Crystal; Space group; System; Functional; Remark; Result; measured
Mo2TaC2N; P-3m1, no. 164; at the lattice parameters of Hf2TaC2N; r2SCAN meta-GGA; -; "D(E) averaged from about 0.2 eV below to about 0.2 eV above E_F 0.578 states/eV per atom; directionally averaged bare plasma frequency 5.148 eV; in-plane Drude plasma frequency 5.633 eV; Drude plasma frequency for light polarized along c 4.008 eV; ρ × λ (directional average) 9.052 10⁻¹⁶ Ω m²; ρ_0λ within the basal plane 7.566 10⁻¹⁶ Ω m²"; -
TiRuNiAl; P4mm, no. 99; -; DFT (PBEsol); -; "D(E) averaged from about 0.2 eV below to about 0.2 eV above E_F 0.359 states/eV per atom; average v_F 3.973 10⁵ m/s; G_H 97.26 GPa; Hill-averaged Young's modulus 251.0 GPa; stiffness matrix element C11 320.3 GPa; stiffness matrix element C12 154.5 GPa"; -
AlB2-type TiB2; P6/mmm, no. 191; -; DFT (PBEsol); -; "D(E) averaged from about 0.4 eV below to about 0.4 eV above E_F 0.123 states/eV per atom; G_H 272.0 GPa; Hill-averaged Young's modulus 608.4 GPa; stiffness matrix element C11 679.8 GPa; stiffness matrix element C12 70.52 GPa; stiffness matrix element C13 108.2 GPa"; shear modulus = 241 GPa (ceramic, ultrasonic velocity), Young's modulus = 570 GPa (ceramic, 298 K), C11 = 690 GPa (hexagonal, single crystal, 298 K), C12 = 56.5 GPa (single crystal, 300 K, rectangular parallelepiped resonance), C13 = 95.25 GPa (single crystal, 300 K)
RuTi; Pm-3m, no. 221; at the lattice parameters of RuAl; PW91; -; B_0 295 GPa; -
B11 TiAg; P4/nmm; -1.5% biaxial strain in the (001) plane; DFT (PBEsol); -; "lattice constant a 2.824 angstrom; lattice parameter c 8.221 angstrom; density 7.887 g/cm3; average distance from each atom to its closest neighbor 2.792 angstrom; smallest first-neighbour distance of silver 2.824 angstrom; maximum distance from Ag to its first-shell neighbors 2.906 angstrom"; unstrained TiAg (P4/nmm): a = 2.903 Å
Mg6Bi3As; Cm, no. 8; -; DFT (PBEsol); -; "mean nearest-neighbour (NN) distance of bismuth for a coordination number of 7 2.996 angstrom; mean nearest-neighbour (NN) distance of arsenic for a coordination number of 7 2.850 angstrom"; -
Ga2NP; P-4m2; -; DFT (PBEsol); -; "G_H 66.17 GPa; Hill-averaged Young's modulus 167.3 GPa; stiffness matrix element C11 218.1 GPa; stiffness matrix element C12 50.78 GPa; stiffness matrix element C13 88.12 GPa; stiffness matrix element C33 173.2 GPa"; -
blue gold (AuIn2); -; +3% biaxial strain parallel to (111); DFT (PBE); without LO-TO splitting; highest-frequency Γ mode without LO–TO splitting 108 cm^-1; -
Heusler NbRu2Al; -; -; PET-OMAD-S (machine-learned potential); -; volume 14 Å³/atom; volume = 14.43 Å³/atom (diffraction)
ordered Sc0.5In0.5N; P4/mmm, no. 123; under 3 GPa; GW (G0W0@LDA); -; computed minimum vertical band gap 1.843 eV; -
W2RhAl5; P4/mmm, no. 123; -; DFT (PBEsol); -; "D(E) averaged from about 0.2 eV below to about 0.2 eV above E_F 0.639 states/eV per atom; G_H 75.98 GPa; Hill-averaged Young's modulus 198.8 GPa; stiffness matrix element C11 243.6 GPa; stiffness matrix element C12 167.8 GPa; stiffness matrix element C13 115.1 GPa"; -
ordered Ga0.5Al0.5Sb; P-4m2, no. 115; -; PET-OMAD-S (machine-learned potential); -; "stiffness matrix element C44 36.13 GPa; Hill-averaged Poisson ratio 0.258; empirical Vickers hardness estimate 4.161 GPa; polycrystalline longitudinal sound velocity 4.152 km/s; transverse sound velocity v_t of the polycrystalline aggregate 2.371 km/s; Debye temperature derived from elastic moduli 255.9 K"; Ga0.5Al0.5Sb (alloy, F-43m): Knoop hardness = 335 kgf/mm² (polycrystal)
zinc-blende BP; -; uniaxial strain ∥ [111]: -0.75%; DFT (PBEsol); -; computed minimum vertical band gap 3.293 eV; BP (F-43m): smallest direct gap = 4.25 eV (film, photo- and electroreflectance)
AgAl3; P63/mmc, no. 194; -; MS2; -; D(E) averaged from about 0.2 eV below to about 0.2 eV above E_F 0.430 states/eV per atom; -
KSnP; P63mc; on the lattice of KSnAs; HSE06 hybrid DFT; -; computed minimum vertical band gap 1.044 eV; -
w-BN; -; -; DFT (PBEsol); -; "transverse sound velocity v_t of the polycrystalline aggregate 10.54 km/s; Debye temperature derived from elastic moduli 1904 K"; transverse speed of sound = 11450 m/s, or 11.45 km/s (wurtzite, orientational average, inelastic X-ray scattering), Debye temperature = 1400 K (wurtzite, 300 K)
Ti4Al2CN; P-3m1, no. 164; -; DFT (PBE); -; volume 14 Å³/atom; -
Li2CN2; I4/mmm, no. 139; +3% biaxial strain parallel to (001); DFT (PBEsol); -; m_e* 0.80 m_0; -
InBr; Cmcm; on the lattice of InI; DFT-LDA; -; reciprocal of the direction-averaged inverse hole effective mass 0.352 m_0; -
NaInO2; R-3m, no. 166; -; SevenNet-0 (machine-learned potential); -; volume 13 Å³/atom; -
RuRhAgAl; F-43m, no. 216; -; DFT (PBEsol); -; B_0 205 GPa; -
D022 TiAl3; -; uniaxial ε_[001] = +1.6%, ε_⊥ = 0; DFT-LDA; without LO-TO splitting; highest-frequency Γ mode without LO–TO splitting 357 cm^-1; -
SnSiO4; Cmmm; -; DFT (PBEsol); -; E_f -2.1 eV atom⁻¹; -
Li3AuO; Pm-3m, no. 221; -; DFT (PBEsol); -; "Hill-averaged Poisson ratio 0.238; polycrystalline longitudinal sound velocity 4.027 km/s; transverse sound velocity v_t of the polycrystalline aggregate 2.362 km/s; Debye temperature derived from elastic moduli 341.4 K"; -